Computed values

DFT-PBEsol predicts that BiNa2Rb [No. 225] has a volume per atom of 32 Å3/atom.
PET-MAD-S 1.6 (machine-learned potential) predicts that RhTi5 [No. 12] has a volume per atom of 16 Å3/atom.
Stillinger-Weber (force field) gives Hg3Zn3S4Se2 [P3m1] (+0.75% uniaxial strain along [11-20]) a volume per atom of 23 Å3/atom.
PET-OMat-S (machine-learned potential) predicts that B2CEr [No. 51] has a volume per atom of 11 Å3/atom.
Measurements on Mg2Ni (P6222) find a volume of 17.25 Å³/atom (diffraction). DFT (r2SCAN) gives hexagonal Mg2Ni [No. 180] a volume per atom of 17 Å3/atom.
In the lab, C8H20Cu2I2N4S4 (P-1) at ambient pressure shows a volume of 12.75 Å³/atom (296 K, diffraction). PET-OMat-S+D3(BJ) (machine-learned potential) gives C8H20Cu2I2N4S4 [No. 2] (under 2 GPa pressure) a volume per atom of 11 Å3/atom.
DFT-PBEsol gives P2Ti2W [No. 127] a volume per atom of 14 Å3/atom.
EAM (force field) predicts that Co4Cu5Ni [No. 10] has a volume per atom of 11 Å3/atom.
DFT-PBEsol predicts that Au2Ga2Sr [No. 129] (under 3 GPa pressure) has a volume per atom of 20 Å3/atom.
In the lab, CdIn2O4 (Fd-3m) shows a volume of 13.75 Å³/atom (diffraction). rSCAN predicts that CdIn2O4 [No. 111] has a volume per atom of 17 Å3/atom.
MACE-MPA-0 (machine-learned potential) gives CoIr2Ni3Si6 [P4mm] a volume per atom of 12 Å3/atom.
PET-OMAD-S (machine-learned potential) gives KNbS3 [No. 38] a volume per atom of 23 Å3/atom.